| formula | symmetry | case | measured | theory | result |
|---|---|---|---|---|---|
| KSmS2 | R-3m | - | - | r²SCAN | formation energy -2.2 eV per atom |
| Ti<sub>2</sub>SI<sub>2</sub> | P-3m1, #164 | treated as non-magnetic | - | rev-vdW-DF2 | volume 24 Å³ per atom |
| BaBOF<sub>3</sub> | P4<sub>1</sub>2<sub>1</sub>2, #92 | - | - | r²SCAN | density 4.82 g/cm³; cohesive energy 5.84 eV/atom |
| Se3Br2 | C2/m | - | - | rev-vdW-DF2 | density 3.97 g/cm³ |
| potassium nickel oxide (K<sub>2</sub>NiO<sub>2</sub>) | I4/mmm, #139 | - | - | r²SCAN | density 2.86 g/cm³; cohesive energy 3.74 eV/atom |
| RuRh4Ga5 | R-3m | - | - | r²SCAN | formation energy -0.7 eV per atom |
| Co(OH)<sub>3</sub> | R3c, #161 | - | - | r2SCAN+U+rVV10 | net magnetic moment 0.0 μB per atom |
| ThSiTe | I4/mmm, #139 | - | - | r2SCAN+rVV10 | calculated band gap 0.0 eV |
| potassium nickel phosphate | Pna2<sub>1</sub>, #33 | - | volume = 14.12 Å³/atom (diffraction) | r2SCAN+U | volume 14 Å³ per atom |
| CrHf(BO<sub>3</sub>)<sub>2</sub> | P-1, #2 | - | - | PBE | largest atomic moment 3.13 μB; magnetisation 0.00 T; lead of parallel spins over the best other order -2 meV per magnetic atom |
| potassium gadolinium beryllium germanide (KGdBe<sub>2</sub>Ge<sub>2</sub>) | P-3m1, #164 | - | - | r²SCAN | net magnetic moment 1.2 μB per atom |
| sodium yttrium chloride (NaYCl<sub>4</sub>) | P2/c, #13 | - | - | HSE06 | calculated band gap 6.0 eV |